Computed values

r2SCAN meta-GGA run on α-Bi2O3, uniaxially strained by -1% along [100] finished: volume = 17 Å³ per atom [lab value: unstrained Bi2O3 (P21/c): volume 16.51 Å³/atom (diffraction)]
rVV10 run on C20H14N2O2 [P-1, triclinic] finished: volume = 9 Å³ per atom [lab value: volume 9.74 Å³/atom (293 K, diffraction)]